triclinic PdPtNi2Si4 (P1), ordered, space group P1, 67% unlike pairs; r²SCAN; computed energy band gap 0.00 eV
wolframite-type NiMoO4, moments aligned ↑↑↓; LDA; computed energy band gap 0.00 eV; vs measured: NiMoO4 (P2/c): band gap = 1.7 eV (polycrystal, 295 K, optical reflectance edge)
tetragonal AgAuZnSiS4 (I-4), under biaxial strain of +1% in the (001) plane; HSE; computed energy band gap 1.92 eV
Au3Cd4 (I4/mmm); HSE; computed energy band gap 0.00 eV
hexagonal Ti2PSb (P6_3/mmc), -2% uniaxial deformation along [11-20]; MVS; computed energy band gap 0.00 eV
tetragonal Fe5Co4Pt (P4/mmm), uniaxially strained by +3.6% along [001], zero transverse strain; LDA; computed energy band gap 0.00 eV
triclinic Hg3GeO4 (P1), under biaxial strain of +1.5% in the (100) plane; LDA; computed energy band gap 1.76 eV
orthorhombic Mg2TiO4 (Imma), under biaxial strain of -0.8% in the (010) plane; HSE; computed energy band gap 5.16 eV
CsTlLi2Br4 (I-42m); r²SCAN; computed energy band gap 3.99 eV
rhombohedral Mn2Cl2BrI (R3m); PBEsol+DMFT; computed energy band gap 4.16 eV
monoclinic YSO (Cm); r²SCAN+rVV10; computed energy band gap 2.80 eV
rhombohedral ScSb3Se6 (R-3m), under biaxial strain of +1% in the (0001) plane; HSE (remark: doubtful); computed energy band gap 0.40 eV
trigonal Bi2SbTe3 (P-3m1); HSE03; computed energy band gap 0.00 eV
CoAgCu3 (R3m), -2% biaxial strain in the (0001) plane; BEEF-vdW; computed energy band gap 0.00 eV
tetragonal BaSrYVO6 (I-4), in the unit cell of BaSrYTaO6; HSE; computed energy band gap 2.79 eV
rhombohedral Zn3Al4Ga (R-3m), sheared by +1.2% between the [1-100] and [11-20] axes; r²SCAN+D3(BJ)+SOC; computed energy band gap 0.00 eV
monoclinic VFe5S8 (Pm); OFR2; computed energy band gap 0.00 eV
triclinic W2Rh2CoAl5 (P-1), atomic ordering with P-1 symmetry; HSE; computed energy band gap 0.00 eV
tetragonal WGa (I4_1/amd); BEEF-vdW; computed energy band gap 0.00 eV
rhombohedral CoNi4 (R-3m), -1.2% uniaxial deformation along [0001]; GGA-PBEsol; computed energy band gap 0.00 eV
trigonal ZnNi2Br6 (P-31m), in the unit cell of CdNi2Br6; HSE; computed energy band gap 3.55 eV
orthorhombic MnIrNiAl (Pmmm); HSE (remark: doubtful: it relaxed to a cell whose proportions differ from the given one's by over 8%); computed energy band gap 0.00 eV
triclinic Ag4Zn2SnSiO8 (P1), under biaxial strain of -2.4% in the (100) plane; HSE; computed energy band gap 1.67 eV
triclinic C6H2B2Cl2O4 (P-1), under an applied pressure of 4 GPa; r²SCAN+D3(BJ); computed energy band gap 3.23 eV